DFT results

Experiment gives Li2O (Fm-3m) a volume of 8.22 Å³/atom (diffraction).
Task: estimate the PBE result for α-lithium oxide.
Answer: cell volume per atom 8 Å³/atom

Task: estimate the r2SCAN result for monoclinic Hf2MoSi4Ti (Pm).
Answer: cell volume per atom 16 Å³/atom

Q: What does EAM (force field) give for orthorhombic CoFe2Pt (Cmcm)?
A: The cell volume per atom is 12 Å³/atom.

Task: estimate the MACE-MPA-0 (machine-learned potential) result for monoclinic O8SiSn3 (C2/m).
Answer: cell volume per atom 11 Å³/atom

Task: estimate the PBEsol result for ZrTeO4 (Cmmm).
Answer: cell volume per atom 13 Å³/atom

Task: estimate the PBEsol result for tetragonal Ba2Sb (I4/mmm).
Answer: cell volume per atom 42 Å³/atom

Task: estimate the r2SCAN result for HgZnS2 (P63mc) (+1.5% uniaxial strain along [1-100]).
Answer: cell volume per atom 23 Å³/atom

Q: What does r2SCAN give for orthorhombic O9Pb3Sn2Zr (Cmmm)?
A: The cell volume per atom is 14 Å³/atom.

Task: estimate the PET-OMAD-S (machine-learned potential) result for Ba3Mo2O7 (I4/mmm) (-2% biaxial strain in the (110) plane).
Answer: cell volume per atom 14 Å³/atom

Task: estimate the PBEsol result for AlW2Mo3 (Pm) (+1% biaxial strain in the (100) plane).
Answer: cell volume per atom 16 Å³/atom

In experiments on GeO2 (P42/mnm), the volume is 9.22 Å³/atom (diffraction).
Q: What does LDA give for pyrite-type germanium dioxide?
A: The cell volume per atom is 9 Å³/atom.

Task: estimate the PBE result for chalcopyrite lithium indium telluride (+3% biaxial strain parallel to (001)).
Answer: cell volume per atom 35 Å³/atom

Task: estimate the PET-MAD-S 1.6 (machine-learned potential) result for tetragonal AlGaP2 (P-4m2).
Answer: cell volume per atom 20 Å³/atom

When HgTe (F-43m) is measured, the volume is 34.01 Å³/atom (diffraction).
Task: estimate the PBEsol result for cubic mercury telluride (F-43m).
Answer: cell volume per atom 35 Å³/atom

Task: estimate the PBE result for rhombohedral Mg5O8Zn3 (R3m) (+1% biaxial strain parallel to (0001)).
Answer: cell volume per atom 10 Å³/atom

Q: What does optB88-vdW give for rhombohedral IPPbSr (R3m)?
A: The cell volume per atom is 34 Å³/atom.